Calculated properties

Crystal	Symmetry	Method	Volume [Å³ per atom]	experimental value
CuPtY	P-6m2	r²SCAN	19.2	-
SrGeTeO6	P312	r²SCAN	13.5	volume = 13.34 Å³/atom (diffraction)
Co6TaTi5	Cmmm	r²SCAN	13.5	-
Ru5Mo2SiB2	P4/mbm	r²SCAN	12.1	-
CrMnF5	C2/c	r2SCAN+U	12.9	volume = 13.26 Å³/atom (diffraction)
CrNiCs2Se4	C2/c	r2SCAN+rVV10	30.3	-
Sr5Au2Bi5	C2/m	r2SCAN+rVV10	32.6	-
Ba7BrClF12	P-6	r²SCAN	19.7	-
Ga3ZnTi5	P63/mcm	r²SCAN	15.8	-
PtSr3NaO6	R-3c	r²SCAN	14.1	-
AuNiSc2	P4/mmm	r²SCAN	17.5	-
C3H3CsN2O3S	P21/c	r2SCAN+rVV10	13.0	volume = 13.60 Å³/atom (298 K, diffraction)
NiAs2O4	P42/mbc	r2SCAN+U	13.8	-
SnZnLa2	P21/m	r²SCAN	30.3	-
ScNiPtAl	F-43m	r²SCAN	14.8	-
ZrEr3K3Se8	R-3m	r2SCAN+rVV10	29.0	-